Computed values

| Crystal | Space group | Case | Theory | Volume [Å³ per atom] | lab value |
|---|---|---|---|---|---|
| La₂Ir₃CuGa₄ | P4̄m2 | under biaxial strain of -1% in the (110) plane | DFT (r2SCAN) | 19 | - |
| In2SeS | P-6m2 | +1% biaxial strain in the (0001) plane | r2SCAN+D4 | 29 | - |
| C4N5S3 | P-1 | at 1 GPa | HSE06+D3(BJ) | 13 | C4N5S3 (P-1) at ambient pressure: volume 14.26 Å³/atom (293 K, diffraction) |
| Sr₂Ga₂O₅ | Immm | - | DFT (r2SCAN) | 21 | - |
| FePb₄ | P4/mcc | - | WC | 26 | - |
| GdCoPbSi₂ | Aem2 | pressurized to 7.5 GPa | PET-OMat-S (machine-learned potential) | 18 | - |
| Be₄FeSi | F4̄3m | - | DFT (PBEsol) | 8 | - |
| AuCuIn2Bi4 | P3m1 | +0.5% biaxial strain in the (0001) plane | DFT (PBEsol) | 27 | - |
| KHF₂ (potassium hydrogen fluoride) | R3̄m | - | DFT (r2SCAN) | 17 | KHF2 (I4/mcm): volume 13.68 Å³/atom (diffraction) |
| ScAgHfTe₄ | Imma | - | DFT (r2SCAN) | 31 | - |
| BaCdZn₂ | R3m | - | HISS | 28 | - |
| In2CuTiS4 | Amm2 | - | DFT (r2SCAN) | 23 | - |